Computed values

GW (G₀W₀@PBE) gives ordered WSe1.5S0.5 [Cm] ((001) plane strained biaxially by +1.6%) a computed energy band gap of 1.24 eV.
r²SCAN+D4 predicts that CsHClF [Ima2] ((010) plane strained biaxially by -1.5%) has a computed energy band gap of 5.96 eV.
PET-OMat-S (machine-learned potential) predicts that rhodium ditelluride [Pnnm] (uniaxial [010] strain of -0.5%) has an average volume per atom of 24.4 Å³ per atom. In the lab, unstrained RhTe2 (Pa-3) shows a volume of 22.27 Å³/atom (diffraction).
MACE-MPA-0 (machine-learned potential) gives SnMnS3 [R3] a frequency of the lowest Γ-point optical mode (negative values denote imaginary frequencies) of 48.49 cm⁻¹.
SevenNet-l3i5 (machine-learned potential) predicts that TaPb2AlO6 [Pmm2] has a formation energy of -2.20 eV per atom.
rSCAN gives ordered ReS1.5Te0.5 [P3m1] (keeping the W2S3Te lattice) a net magnetic moment μ of 0.13 μ_B/atom.
LDA predicts that GeSc2TiO6 [R3] (remark: doubtful) has a directionally averaged hole effective mass (harmonic mean) of 5.760 m₀.
PBEsol predicts that TiNbHf2O8 [P-42m] ((001) plane strained biaxially by +1.5%) (remark: doubtful: the cells may be in different spin or electronic states, so their differences needn't come from the stated change) has a strain energy per atom of 5.544 meV atom⁻¹ and an average in-plane stress (tensile positive) of 6.305 GPa.
PBE predicts that Co2Fe2ScGe2 [Pnnm] has a maximum local spin moment of 2.190 Bohr magnetons.
MACE-MPA-0 (machine-learned potential) predicts that Ni2Co2Ti3Si5 [Pmm2] has an average volume per atom of 14.1 Å³ per atom.
rigid-ion Morse (force field) gives B3 zinc monoxide (uniaxial [111] strain of +0.8%) (remark: without LO-TO splitting) a highest phonon wavenumber at q = 0 (without LO–TO splitting) of 469 cm⁻¹. Experimentally, ZnO (P63mc) has a highest zone-centre phonon of 552 cm⁻¹ (the silent B1 mode, at 10 K, by inelastic neutron scattering, on a single crystal).
vdW-DF-C09 predicts that Ge5C3 [P-43m] has a formation energy of 0.63 eV per atom.
optB88-vdW gives RhLaGe3 [I4mm] ((110) plane strained biaxially by -3%) an average volume per atom of 20.2 Å³ per atom.
PET-OMat-S (machine-learned potential) gives NbBiLi2O6 [Fm-3m] an average volume per atom of 13.6 Å³ per atom.
PET-OMAD-S+D3(BJ) (machine-learned potential) gives InAlSc2Y2N6 [P2/m] ((001) plane strained biaxially by -3%) an average volume per atom of 11.3 Å³ per atom.
WC predicts that CoNiMn2 [Pmm2] has a net magnetic moment μ of 0.00 μ_B/atom.
rev-vdW-DF2 predicts that CoCrCl6 [R3] has a formation energy of -1.04 eV per atom.
LDA predicts that ZnMg2O3 [P-3m1] ((0001) plane strained biaxially by +3%) has a strain energy per atom of 19.04 meV atom⁻¹ and an average in-plane stress (tensile positive) of 10.70 GPa.
PBEsol predicts that ordered Cd0.5Zn0.5S [Pm] ((001) plane strained biaxially by +1.5%) has a lattice parameter a of 6.962 Å, a length of lattice vector b of 3.999 Å, a c of 13.03 Å, a ρ of 4.500 g cm⁻³, a mean nearest-neighbour (NN) spacing of 2.390 Å and a shortest Cd–neighbor distance in the first coordination shell of 2.480 Å.
PBEsol gives ordered SnS1.25Se0.75 [Cm] ((001) plane strained biaxially by -1.5%) a distance from Sn to its farthest first-shell neighbor of 2.697 Å and an out-of-plane strain normal to (001) of 0.661 %.
PBEsol gives rutile VO2 [P42/mnm] (remark: doubtful) a maximum local spin moment of 1.015 Bohr magnetons.
r²SCAN gives PdIrSi2 [Pmc21] a D(E) averaged from about 0.2 eV below to about 0.2 eV above E_F of 0.200 states/eV per atom.
PET-OMAD-S+D3(BJ) (machine-learned potential) gives orthorhombic bismuth(III) fluoride an average volume per atom of 13.1 Å³ per atom. In the lab, BiF3 (Fm-3m) shows a volume of 12.10 Å³/atom (295 K, diffraction).
LDA gives SnMgAs2 [P3m1] a formation energy of -0.21 eV per atom.